Simulation summary

PBE+D3(BJ) predicts that a neutral Se vacancy defect (Vac_Se) (next to 3 As and 3 Sb) in AsSb3Se3Te3 [Cm, no. 8] (30-atom cell) has a mean radial displacement of the defect's first coordination shell (positive outward) of -0.051 Å and a maximum host-atom displacement of 0.309 Å.
DFT (PBEsol) predicts that AlBN2 [Cm] has a closest atom–atom distance of 1.496 Å.
DFT (LDA) gives a (100)-oriented slab of Zr4PtZn (about 11 Å thick ({001} on the underlying tetragonal axes)) a mean density of states in a window of roughly ±0.2 eV centred on E_F of 1.214 states/eV per atom.
GFN1-xTB (tight binding) gives As replacing Se (As_Se) (site 2 of 2) in 3R-MoSe2 [R3m, no. 160] (1 in 24) (remark: doubtful: it relaxed to a cell whose proportions differ from the given one's by over 8%) a computed width of the largest electronic gap close to E_F of 0.829 eV and a computed energy of the lowest unoccupied state relative to the highest occupied state of 0.000 eV. Measurements on MoSe2 (R3m) find an optical gap of 1.54 eV (nanostructure, 1 layer, photoluminescence).
DFT (PBE) gives rock-salt LuSe a cell length a of 5.632 Å. Measurements on LuSe (Fm-3m) find a = 5.576 Å (diffraction).
r2SCAN+SOC predicts that ScInGa2Se6 [P-3m1] has a mean density of states in a window of roughly ±0.4 eV centred on E_F of 0.306 states/eV per atom.
SCAN gives a neutral Al antisite on the Ta site (Al_Ta) in TiTa2NbAl12 [Pmmm, no. 47] (32-atom cell, from the pure elements) (remark: doubtful: it includes the strain energy of another functional's geometry) an energy of formation of 2.23 eV.
HSE06@PBE predicts that ordered Ba0.5Ca0.5ZrO3 [P4/mmm, no. 123] has a computed energy gap of 5.11 eV.
DFT (PBE) predicts that RhAuPb4 (100) [I422, no. 97] (13.9 Å film) has a work function of 3.71 eV.
DFT (PBE) gives KI [Fm-3m, no. 225] a computed energy gap of 3.85 eV. In experiments on KI (Fm-3m), the band gap is 6.3 eV (rocksalt, 80 K, direct, Γ15(3/2)-Γ1 interband threshold, optical absorption).
HSE06@PBE gives BiSi2TaO8 (100) [I-4m2, no. 119] (3.4 Å film) a computed energy gap of 3.36 eV.
PBE+D3(BJ) predicts that P replacing S (P_S) (site 3 of 5) in ordered TaMoS2.5Te1.5 [Cm, no. 8] (1 in 10) has a mean density of states in a window of roughly ±0.4 eV centred on E_F of 0.514 states/eV per atom.